Calculated properties

With rev-vdW-DF2, we obtain for HoSCl (Pmmn) a cell volume per atom of 26.2 A^3/atom.
Calculations on MgLa3Ru (Pm-3m) with r2SCAN-L yield a cell volume per atom of 34.2 A^3/atom.
With r2SCAN+rVV10, we obtain for monoclinic C6H6N2O5 (P21/c) (at 1 GPa) a cell volume per atom of 9.1 A^3/atom. Experimentally, C6H6N2O5 (P21/c) at ambient pressure has a volume of 10.14 Å³/atom (150 K, diffraction).
Calculations on monoclinic Sn3Au8 (C2/m) with HSE06 hybrid DFT yield a cell volume per atom of 19.5 A^3/atom.
With SevenNet-0 (machine-learned potential), we obtain for TbPtAs (F-43m) a cell volume per atom of 22.0 A^3/atom.
With PET-OMat-S (machine-learned potential), we obtain for rhombohedral Al2Ga3InN6 (R3) ((11-20) in-plane biaxial strain of -3%) a cell volume per atom of 11.5 A^3/atom.
Calculations on Mn2O3 (Ia-3) with OFR2 yield a cell volume per atom of 10.3 A^3/atom. Experiment gives it a volume of 10.44 Å³/atom (diffraction).
Calculations on rhombohedral RuCsO3 (R-3m) with GGA-PBEsol yield a cell volume per atom of 16.7 A^3/atom.